[r2SCAN+rVV10] Bi₂SbTe₃ (space group P-3m1, #164): mean atomic volume = 34.3 Å^3/atom
[r2SCAN] K₂SrCdSb₂ (space group Pmc2₁, #26): mean atomic volume = 33.9 Å^3/atom
[HSE06] Ti₂VO₄ (space group Fdd2, #43): mean atomic volume = 10.8 Å^3/atom
[r2SCAN] defect chalcopyrite zinc indium selenide: mean atomic volume = 27.5 Å^3/atom; vs lab value: volume 26.60 Å³/atom (diffraction)
[r2SCAN+rVV10] SrPb₃S₄ (space group Pm-3m, #221): mean atomic volume = 26.5 Å^3/atom
[r2SCAN+rVV10] Sr4N2IBr (space group R-3m): mean atomic volume = 25.4 Å^3/atom
[r2SCAN] Zr₄SiC₃ (space group P6₃/mmc, #194): mean atomic volume = 14.7 Å^3/atom
[r2SCAN+rVV10] SiSe₂ (silicon diselenide) (space group P2₁/c, #14): mean atomic volume = 27.1 Å^3/atom; vs lab value: SiSe2 (Ibam): volume 28.25 Å³/atom (diffraction)
[r2SCAN] AlB2-type titanium diboride (space group P6/mmm, #191): mean atomic volume = 8.5 Å^3/atom; vs lab value: volume 8.59 Å³/atom (diffraction)
[r2SCAN] Na2HgGeSe4 (space group I-4): mean atomic volume = 28.9 Å^3/atom
[r2SCAN] HfCo₂Si₂ (space group I4/mmm, #139): mean atomic volume = 13.1 Å^3/atom
[r2SCAN] alpha-Sr₂VO₄: mean atomic volume = 13.1 Å^3/atom; vs lab value: volume 13.22 Å³/atom (diffraction)